Calculated properties

Compound	Symmetry	System	Method	Result	experimental value
NaAgCdS2	P3m1	-	PET-OMat-S (machine-learned potential)	C44 8.00 GPa; ν_VRH 0.321; isotropic aggregate VP 3.346 km/s; polycrystalline transverse sound velocity 1.720 km/s; Debye characteristic temperature from elastic data 202.7 K	-
Al2PSb	R3m	+2.4% equibiaxial strain in (0001), other strain components zero	r2SCAN	E_strained − E_unstrained 13.99 meV per atom; average of the two in-plane principal stresses (tension taken as positive) 3.592 GPa	-
Li2CdZnSb2	R3m	-	PBEsol	calculated smallest direct gap 0.381 eV	-
MgCd4Te5	R3m	+1.5% [1-100] uniaxial strain	PBEsol	E_strained − E_unstrained 0.926 meV per atom; σ (uniaxial, tension positive) 0.589 GPa	-
Cu4Si	I4/m	-	optB88-vdW	heat of formation 0.0 eV per atom	-
Rb2TeO2F4	I4/m	-0.8% uniaxial strain along [001]	HSE06+BSE	binding energy Eb of the lowest-energy direct exciton 3.180 eV; energy of the lowest optically active exciton 2.743 eV	-
La2GaSi2	P4/mbm	-	PET-OMat-S (machine-learned potential)	volume per atom 24 Å3/atom	-
NaScSe2	R-3m	-	r2SCAN	heat of formation -1.9 eV per atom	-
ScAgS2	C2	-	vdW-DF3-opt1	effective mass of electrons 0.83 m0	-
Mg3ZnO4	Pmm2	P = 8 GPa	r2SCAN	distance from Mg to its farthest first-shell neighbor 2.076 angstrom; ΔV/V -4.826 %	-
orthorhombic CsPbBr3	-	-0.8% [001] uniaxial strain	PBEsol	volume per atom 37 Å3/atom	unstrained CsPbBr3 (Pnma): volume 39.66 Å³/atom (293 K, diffraction)
FrCsPb2F6	Fm-3m	-0.8% biaxial strain in the (111) plane	TASK	calculated Eg 4.7 eV	-
HfTeH2	R3m	-	r2SCAN	Debye characteristic temperature from elastic data 361.2 K	-
Sn3Ge4C3	Cm	-	MACE-MPA-0 (machine-learned potential)	isotropic shear modulus μ (Hill approximation) 23.49 GPa; VRH Young's modulus 63.46 GPa; frequency of the highest optical mode at Γ in the computed cell 521.3 1/cm; ν_VRH 0.351; isotropic aggregate VP 4.052 km/s; polycrystalline transverse sound velocity 1.942 km/s	-
Zn2SnSiN4	Pm	-	HSE06	calculated smallest direct gap 1.175 eV	-
Zr2Pd4ZnAl	P-3m1	-	HSE06	heat of formation -0.9 eV per atom	-